Calculated properties

[r2SCAN meta-GGA] HfThSi₂O₈ [No. 119]: calculated band gap = 5.2 eV
[r²SCAN+rVV10] WNbSe₂Te₂ [No. 156]: N(E) within ~0.4 eV of EF = 0.435 states/eV per atom
[DFT (PBE)] NbPdSi [No. 62]: enthalpy of formation = -0.7 eV per atom
[PBE+D3(BJ)] ordered PtSe₁.₂₅Te₀.₇₅ [No. 156]: lattice constant a = 3.887 Å, unit cell dimension c = 19.51 Å
[DFT-LDA] titanium ditelluride (TiTe₂) [No. 160], two-dimensional crystal, 4-layer stack: calculated band gap = 0.0 eV; vs expt.: bulk TiTe2 (P-3m1): band gap = 0 eV (metallic, no gap)
[PET-MAD-S 1.6 (machine-learned potential)] In5GaAs3Sb3 [Pm]: Hill shear modulus = 23.56 GPa, Hill-averaged Young's modulus = 61.00 GPa
[r2SCAN meta-GGA] ordered GaP₀.₄As₀.₆ [No. 44]: calculated band gap = 1.4 eV; vs expt.: GaP0.4As0.6 (alloy, F-43m): band gap = 1.91 eV (300 K)
[DFT (PBEsol)] ordered Cd₀.₅Zn₀.₅O (110) surface [No. 123], 6.8 Å slab: mean nearest-neighbor separation = 2.162 Å, separation of the film's two opposite outermost atomic planes = 4.739 Å, separation of the closest pair of atoms = 2.058 Å